{"formula": "rhombohedral CoGePtSi3", "sg": "R3m", "xc": "RPA@r2SCAN", "formation energy [eV/atom]": -0.28}
{"formula": "Nb3Ru5Ni4", "sg": "Pmmm", "case": "-1% biaxial strain in the (100) plane", "xc": "MS-B86bl", "density of states within about 0.4 eV of the Fermi level [states/eV per atom]": 0.752}
{"formula": "InAlS3", "sg": "P63/mmc", "case": "-2% biaxial strain in the (10-10) plane", "xc": "DFT (PBEsol)", "volume [Å³/atom]": 20.0}
{"formula": "RbErS2", "sg": "R-3m", "case": "at 4 GPa", "lab value": "RbErS2 (R-3m) at ambient pressure: a = 4.026, c = 22.802 Å", "xc": "DFT (PBEsol)", "lattice constant a [Å]": 3.901, "lattice constant c [Å]": 22.04, "density [g/cm³]": 5.432, "mean distance to the nearest neighbour [Å]": 2.798, "shortest distance from Er to its first shell of neighbours [Å]": 2.673, "longest distance from Er to its first shell of neighbours [Å]": 2.673}
{"formula": "Hf2ZrVN4", "sg": "Pmmm", "xc": "DFT (LDA)", "magnetic moment [μB/atom]": 0.08}
{"formula": "orthorhombic S2Se2Sr5Te", "sg": "Immm", "xc": "DFT (PBEsol)", "formation energy [eV/atom]": -2.01}
{"formula": "monoclinic MgNiO3Pt3S5", "sg": "Cm", "xc": "DFT (PBEsol)", "formation energy [eV/atom]": -0.58}
{"formula": "monoclinic AlGeTe3", "sg": "P21/m", "xc": "BEEF-vdW", "density of states within about 0.2 eV of the Fermi level [states/eV per atom]": 0.374}
{"formula": "monoclinic S2Se3Te3W4", "sg": "Pm", "xc": "rVV10", "formation energy [eV/atom]": -0.35}
{"formula": "cubic AlMoNiTa", "sg": "F-43m", "case": "+0.75% [001] uniaxial strain", "xc": "vdW-DF-C09", "density of states within about 0.2 eV of the Fermi level [states/eV per atom]": 0.484, "mean Fermi velocity [10⁵ m/s]": 2.357, "energy relative to the unstrained cell [meV/atom]": 0.575, "uniaxial stress, positive in tension [GPa]": 1.606}
{"formula": "cubic Mo3W", "sg": "Fm-3m", "case": "under 5 GPa", "xc": "DFT (LDA)", "volume [Å³/atom]": 14.9}
{"formula": "cubic AuIn2", "sg": "Fm-3m", "case": "(110)-plane biaxial strain: +3%", "xc": "HISS+SOC", "density of states within about 0.2 eV of the Fermi level [states/eV per atom]": 0.295, "mean Fermi velocity [10⁵ m/s]": 12.79, "energy relative to the unstrained cell [meV/atom]": 9.195, "mean in-plane stress, positive in tension [GPa]": 2.487}
{"formula": "orthorhombic Gd3NbO7", "sg": "C2221", "case": "shear strain of +3% between the [010] and [100] directions", "xc": "DFT (PBEsol)", "largest spin moment on one atom [μB]": 6.779, "energy relative to the unstrained cell [meV/atom]": 2.592, "shear stress [GPa]": 2.024}
{"formula": "triclinic C6H4BrNO2", "sg": "P1", "case": "under 2 GPa", "xc": "r2SCAN+D3(BJ)", "volume [Å³/atom]": 10.3}
{"formula": "tetragonal FeGaPt2", "sg": "I4/mmm", "xc": "DFT (PBEsol)", "formation energy [eV/atom]": -0.39}
{"formula": "Nb2MoS2Se4", "sg": "P3m1", "xc": "vdW-DF2", "volume [Å³/atom]": 23.8}
{"formula": "C4H4N6S2", "sg": "C2/c", "case": "at 8 GPa", "xc": "r2SCAN+rVV10", "calculated band gap [eV]": 3.61}
{"formula": "trigonal Cd3MgSe2Te2", "sg": "P3m1", "xc": "DFT (PBEsol)", "volume [Å³/atom]": 30.9}
{"formula": "cubic Pd7Si", "sg": "Fm-3m", "xc": "PBEsol+DMFT", "largest lasting moment of a d shell in the paramagnet [μB]": 0.069, "largest instantaneous moment of a d shell [μB]": 0.712, "mass enhancement of the quasiparticles": 1.130}
{"formula": "trigonal Al2Cd2O4Se", "sg": "P-3m1", "xc": "MS-PBEl", "density of states within about 0.2 eV of the Fermi level [states/eV per atom]": 0.077}
{"formula": "tetragonal Al2FePt", "sg": "P4/mmm", "xc": "DFT (LDA)", "density of states within about 0.2 eV of the Fermi level [states/eV per atom]": 0.237, "mean Fermi velocity [10⁵ m/s]": 5.279, "shear modulus (Hill average) [GPa]": 97.91, "Young's modulus (Hill average) [GPa]": 254.8, "elastic constant C11 [GPa]": 286.9, "elastic constant C12 [GPa]": 187.8}
{"formula": "monoclinic CoNi4Pd", "sg": "C2/m", "case": "+3% [100] uniaxial strain", "xc": "DFT (r2SCAN)", "volume [Å³/atom]": 11.5}
{"formula": "tetragonal Pd4SbSn", "sg": "P4mm", "xc": "DFT (PBEsol)", "density [g/cm³]": 10.61, "mean distance to the nearest neighbour [Å]": 2.638, "lattice constant a [Å]": 3.971, "lattice constant c [Å]": 6.610, "mean distance from the Pd site to its first shell of neighbours [Å]": 2.832}
{"formula": "tetragonal FeNiPd2", "sg": "I4/mmm", "xc": "PET-OMat-S (machine-learned potential)", "remark": "without LO-TO splitting", "highest zone-center phonon [cm-1]": 224}